r²SCAN+rVV10 predicts that C$_{9}$H$_{10}$EuNO$_{12}$ (P-1) has a cell volume per atom of 9.9 Å3/atom. r²SCAN+rVV10 predicts that SrSbSe$_{3}$ (P2$_{1}$2$_{1}$2$_{1}$) has a cell volume per atom of 27.5 Å3/atom. r²SCAN+rVV10 predicts that dicesium disulfide (Cs$_{2}$S$_{2}$) (Immm) has a cell volume per atom of 41.5 Å3/atom. Experimentally, it has a volume of 43.97 Å³/atom (diffraction). r²SCAN+rVV10 predicts that C$_{16}$H$_{18}$Au$_{2}$Cl$_{2}$S$_{2}$ (P2$_{1}$/c) has a cell volume per atom of 11.2 Å3/atom. r²SCAN+rVV10 predicts that TiNb2Se6 (C2/m) has a cell volume per atom of 22.0 Å3/atom. r²SCAN predicts that Ca$_{3}$YPd$_{8}$ (R3m) has a cell volume per atom of 18.8 Å3/atom. r²SCAN gives LaCo$_{2}$Al$_{9}$ (P6/mmm) a cell volume per atom of 17.1 Å3/atom. r²SCAN+rVV10 predicts that Cs2US2F2 (C2/m) has a cell volume per atom of 27.8 Å3/atom. r²SCAN predicts that Sc8AsTe4Se3 (R-3m) has a cell volume per atom of 22.9 Å3/atom. r²SCAN gives AgOsF$_{6}$ (R-3) a cell volume per atom of 15.2 Å3/atom. r²SCAN gives Fr$_{2}$(NH$_{3}$)H$_{2}$ (Cm) a cell volume per atom of 22.0 Å3/atom. r²SCAN predicts that PdAu6Zn (I4/mmm) has a cell volume per atom of 16.8 Å3/atom. r²SCAN predicts that zinc tantalate (ZnTa$_{2}$O$_{6}$) (Imm2) has a cell volume per atom of 12.1 Å3/atom. In experiments on ZnTa2O6 (Pbcn), the volume is 11.32 Å³/atom (diffraction). r²SCAN gives Sr3Pt2Sn3 (Cmcm) a cell volume per atom of 27.3 Å3/atom. r²SCAN+U+rVV10 gives CdNiCl4 (C2/m) a cell volume per atom of 22.2 Å3/atom. r²SCAN gives MnRhIr$_{4}$ (C2/m) a cell volume per atom of 14.0 Å3/atom.